Simulation summary

Measurements on unstrained Si3N4 (cubic spinel, Fd-3m) find a band gap of 4.8 eV (powder, soft X-ray absorption and emission spectroscopy).
Q: What does HSE06@PBE give for willemite-II trisilicon tetranitride [I-43d] ((110) in-plane biaxial strain of -4.5%, no out-of-plane cell relaxation)?
A: The calculated Eg (direct) is 5.566 eV.

Measurements on Ir (Fm-3m) find a volume of 14.15 Å³/atom (diffraction).
Task: estimate the optB88-vdW result for fcc Ir [Fm-3m].
Answer: volume per atom 14.7 A^3/atom

Task: estimate the GGA-PBE result for SrFeO₂ [P4/mmm] (ferromagnetic configuration) (remark: doubtful).
Answer: formation enthalpy -1.94 eV atom⁻¹

Q: What does MACE-MPA-0 (machine-learned potential) give for InGaNAs [P3m1] (+0.5% biaxial strain in the (11-20) plane)?
A: The volume per atom is 19.6 A^3/atom.

Q: What does PBE+U give for Ag2MnV2F14 [C2/m]?
A: The net magnetization is 0.37 Bohr magnetons per atom.

Task: estimate the GGA-PBE result for magnesium silicon nitride (MgSiN₂) [P3m1].
Answer: minimum optical phonon frequency ω_min at the Γ point (imaginary modes negative) 207.5 cm-1, average high-frequency dielectric constant 4.758 and static refractive index n(0) averaged over directions 2.181

Task: estimate the vdW-DF-cx result for Lu₂ZrN₂S₂ [P-6m2] (remark: doubtful: it includes the strain energy of another functional's geometry).
Answer: formation enthalpy -1.75 eV atom⁻¹

Task: estimate the GGA-PBEsol result for ThSb2 [P4/nmm] (+0.75% biaxial strain in the (110) plane).
Answer: ε⊥ (normal to the (110) plane) -0.380 %

Q: What does GGA-PBE give for Mn₃Zn₂In [P4/mmm] (in the unit cell of Mn₃Zn₂Al)?
A: The net magnetization is 1.35 Bohr magnetons per atom.

Q: What does MACE-MPA-0 (machine-learned potential) give for TiO2-II [Pbcn]?
A: The minimum optical phonon frequency ω_min at the Γ point (imaginary modes negative) is 110.6 cm-1.

Q: What does revTPSS give for Ga3AlP4 [R3m] (+1.2% biaxial strain in the (0001) plane)?
A: The calculated band-gap energy is 1.48 eV.

Q: What does MS2 give for HfZrTi₂O₈ [Cmm2] (ε_[100] = +1%, uniaxial)?
A: The reciprocal of the direction-averaged inverse hole effective mass is 2.403 mₑ.

In the lab, SiO2 (P42/mnm) shows an optical gap of 8.75 eV (single crystal, 290 K, optical absorption threshold).
Q: What does GGA-PBEsol give for beta-quartz silicon dioxide?
A: The calculated Eg (direct) is 5.718 eV.

Experiment gives HgTe (F-43m) at ambient pressure a volume of 33.50 Å³/atom (diffraction).
Q: What does WC give for mercuric telluride (HgTe) [P3₂21] (P = 1 GPa)?
A: The volume per atom is 29.1 A^3/atom.

Task: estimate the r²SCAN result for Ta₃VO₁₀ [Pm].
Answer: minimum distance from V to its nearest neighbors 1.604 angstrom and largest V–ligand distance in the first coordination shell 1.749 angstrom

Task: estimate the HSE06@PBE result for Cd₃ZnS₄ [Cm].
Answer: calculated Eg (direct) 2.218 eV

Task: estimate the GGA-PBE result for HfZr₂GeO₈ [Cm].
Answer: theoretical density 5.720 g/cm3, mean distance to the closest neighbouring atom 1.996 angstrom, a-axis lattice constant 11.20 angstrom, unit-cell edge length b 3.967 angstrom, lattice parameter c 7.846 angstrom and lattice angle β of the conventional cell 110.7 degrees

Q: What does GGA-PBEsol give for NaBiHf₂O₆ [I-42m]?
A: The volume per atom is 13.0 A^3/atom.

Q: What does MACE-MPA-0 (machine-learned potential) give for Mn2ZrTiO6 [R3] (remark: not the ground state)?
A: The volume per atom is 12.2 A^3/atom.

Q: What does GGA-PBEsol give for a two-dimensional crystal of As₄Se₄BrClI₂ (uniaxial strain εxx = +1.5%, x ∥ shortest lattice vector)?
A: The in-plane strain perpendicular to the loading direction is -0.863 %.

Q: What does revTPSS give for RhAl₃ [Pm-3m] (ε_[111] = -1%, uniaxial)?
A: The near-Fermi-level density of states (DOS, window half-width ≈ 0.2 eV) is 0.307 states/eV per atom, the avg. Fermi velocity vF is 6.158 10⁵ m/s, the energy difference ΔE with respect to the unstrained lattice is 0.837 meV per atom and the uniaxial tensile stress (negative in compression) is -1.921 GPa.

Q: What does GGA-PBE give for Cd₃Zn₂S₅ [R3m]?
A: The a-axis lattice constant is 4.046 angstrom, the lattice parameter c is 50.05 angstrom, the theoretical density is 4.411 g/cm3 and the mean distance to the closest neighbouring atom is 2.439 angstrom.

Q: What does r²SCAN give for HfPd₄AuZn₂ [R-3m] (remark: doubtful: it includes the strain energy of another functional's geometry)?
A: The formation enthalpy is -0.53 eV atom⁻¹.

Task: estimate the GGA-PBE result for TiNb₃Co₄ [P4/mmm] (+1% equibiaxial strain in (001)).
Answer: ε⊥ (normal to the (001) plane) -1.155 %

Q: What does PET-OMAD-S (machine-learned potential) give for CSi₅ [P-3m1] (remark: without LO-TO splitting)?
A: The top zone-centre optical mode is 723 cm-1.

Q: What does PBE+D3 give for SbAlP₂ [R3m]?
A: The volume per atom is 25.5 A^3/atom.

Task: estimate the GGA-PBE result for Mn₄Fe₈Ge₃Si [R-3m].
Answer: net magnetization 0.00 Bohr magnetons per atom

Q: What does GGA-PBEsol give for CdPO₃ [R3] (ε_[0001] = +2.4%, uniaxial)?
A: The average Poisson strain is -0.407 %.

Task: estimate the GGA-PBE result for a sheet of NbOBrI (+0.75% biaxial strain in its plane).
Answer: reciprocal of the direction-averaged inverse hole effective mass 3.102 mₑ, energy difference ΔE with respect to the unstrained lattice 0.820 meV per atom and mean normal membrane stress (tension positive) 0.493 N/m

Q: What does SevenNet-l3i5 (machine-learned potential) give for YbMn2Sb2 [P-3m1] (-3% biaxial strain in the (0001) plane, other dimensions held)?
A: The energy difference ΔE with respect to the unstrained lattice is 7.616 meV per atom and the mean in-plane stress σ∥ (positive = tensile) is -1.409 GPa.

Task: estimate the r²SCAN result for CdHgS₂ [P-4m2] (-2.25% equibiaxial strain in (001)).
Answer: energy difference ΔE with respect to the unstrained lattice 3.703 meV per atom and mean in-plane stress σ∥ (positive = tensile) -1.031 GPa

Task: estimate the SevenNet-l3i5+D3(BJ) (machine-learned potential) result for ScGa₂AlO₆ [R3].
Answer: single-crystal elastic constant C44 84.47 GPa, polycrystalline Poisson's ratio ν (Hill average) 0.305, longitudinal sound velocity vl (polycrystalline) 7.885 km s⁻¹, transverse wave speed cT in a polycrystalline solid 4.175 km s⁻¹ and ΘD (elastic) 646.2 K